DFT results

* ordered Cd0.75Hg0.25Te (Fmm2), uniaxially strained by +0.75% along [110]: hybrid DFT (HSE06) CBM effective mass 0.07 mₑ
* C7H5Br2NO2 (P-1), -1% uniaxial strain along [001]: r2SCAN+D3(BJ) (remark: doubtful) CBM effective mass 5.62 mₑ
* Ta6Pd7 (R-3m): PET-OMat-S (machine-learned potential) ΔE_f -0.19 eV atom⁻¹
* Hg2Be5S7 (I-4m2): SevenNet-0 (machine-learned potential) (remark: without LO-TO splitting) highest phonon wavenumber at q = 0 (without LO–TO splitting) 585 cm-1
* KCuGaF6 (C2): hybrid DFT (HSE06) energy at which optical absorption first reaches 10 per micrometre 8.127 eV, R(589 nm) 2.308 %, RI at 589 nm 1.358, absorption index k at 589 nm 0.000, RI at 193 nm 1.430, absorption index k at 193 nm 0.000
* TiAu2In (P4/mmm): DFT (r2SCAN) volume 18.4 A^3/atom; vs measured: TiAu2In (Fm-3m): volume 17.38 Å³/atom (diffraction)
* Hf3Sn (P63/mmc), using the Ti3Sn cell parameters: DFT (r2SCAN) DOS near E_F (about ±0.2 eV) 0.609 states/eV per atom
* rutile vanadium(IV) oxide: mBEEF total magnetic moment per atom 0.33 μB/atom
* Ni2AuCuSn4 (P-3m1): DFT (PBEsol) ΔE_f -0.24 eV atom⁻¹
* Ca3In (Cmcm): MACE-MPA-0 (machine-learned potential) (remark: without LO-TO splitting) highest phonon wavenumber at q = 0 (without LO–TO splitting) 157 cm-1
* Ca2CdSeO6 (Fm-3m): hybrid DFT (HSE06) computed band gap 2.65 eV
* Co3Ni5Si4 (P3m1): DFT (PBEsol) volume 10.5 A^3/atom
* H2Ca2O3 (P-3m1), uniaxially strained by +1.6% along [11-20]: r2SCAN+rVV10 lattice parameter a 3.475 Å, lattice parameter c 7.856 Å, density 2.605 g/cm3, mean distance to the closest neighbouring atom 1.563 Å, shortest Ca–neighbor distance in the first coordination shell 2.333 Å, largest Ca–ligand distance in the first coordination shell 2.451 Å
* K3SbO4 (P-43n), under biaxial strain of -1.5% in the (001) plane: BLYP+D3 (remark: doubtful) directionally averaged hole effective mass (harmonic mean) 6.364 mₑ
* Lu6TeO12 (R-3): DFT (r2SCAN) ΔE_f -3.42 eV atom⁻¹
* Pd2Pt2Cu (Cmcm): DFT (PBEsol) volume 14.1 A^3/atom
* BeHg2Zn2Se5 (R3m): PET-OMat-S (machine-learned potential) stiffness matrix element C44 18.50 GPa, ν (Hill average) 0.326, aggregate compressional wave velocity V_P 3.541 km s⁻¹, transverse wave speed c_T in a polycrystalline solid 1.800 km s⁻¹, Debye temperature from elastic wave velocities 205.3 K
* In5B3As5Sb3 (R3m): DFT (r2SCAN) volume 25.2 A^3/atom
* ordered K0.5Rb2.5AuBr2 (C2/m): hybrid DFT (HSE06) (remark: doubtful) CBM effective mass 0.71 mₑ
* FrMnBi (P4/nmm), on the lattice of FrMnSb: DFT (PBEsol) total magnetic moment per atom 0.00 μB/atom
* SrPt2PbGe (P4/nmm): HSE12s+SOC computed band gap 0.00 eV
* SnPt2Se6 (C2/m), uniaxially strained by +1% along [010]: r2SCAN+rVV10 directionally averaged hole effective mass (harmonic mean) 0.459 mₑ
* BeHgSiSe4 (I-4): DFT (PBEsol) lowest zone-center optical phonon frequency (negative if imaginary) 53.01 cm-1
* C4H6N2Se3 (P21/c), on the lattice of C4H6N2S3: r2SCAN+D3(BJ) CBM effective mass 1.76 mₑ
* Zr4Pt4SnGeSi2 (Pm), +1.2% uniaxial strain along [001]: GW (G0W0 from r2SCAN) computed direct gap E_g,dir 1.540 eV
* Ta2WVTe8 (P3m1), under biaxial strain of +1.6% in the (0001) plane: hybrid DFT (HSE06) computed band gap 0.00 eV
* LaNbP2 (R-3m): DFT-LDA DOS near E_F (about ±0.2 eV) 0.388 states/eV per atom, average Fermi velocity 3.964 10⁵ m/s
* SrZnO2 (R-3m), -2% biaxial strain in the (10-10) plane: DSH computed band gap 5.31 eV; vs measured: SrZnO2 (Pnma): band gap 3.95 eV (nanostructure, optical absorption edge)
* ordered Ba0.5Ca0.5NbO3 (P4/mmm): DFT (PBEsol) ΔE_f -2.94 eV atom⁻¹
* Co2Ni3Pt3Al4 (Pm), at a pressure of 5 GPa: v2-sregTM DOS near E_F (about ±0.4 eV) 0.661 states/eV per atom, electron spin polarization in an energy window around E_F -27.07 %, largest atomic spin magnetic moment 1.524 μ_B
* RuCo2NiAl2 (P3m1): DFT (r2SCAN) (remark: doubtful) stiffness matrix element C44 85.67 GPa, orbital moment m_orb of the most strongly magnetic element 0.036 μ_B, ν (Hill average) 0.281, aggregate compressional wave velocity V_P 6.533 km s⁻¹, transverse wave speed c_T in a polycrystalline solid 3.603 km s⁻¹, Debye temperature from elastic wave velocities 524.3 K
* ordered Hg0.5Cd0.5S0.75Se0.25 (P4/mmm), using the Pb2Cd2S3Se cell parameters: BEEF-vdW DOS near E_F (about ±0.2 eV) 0.322 states/eV per atom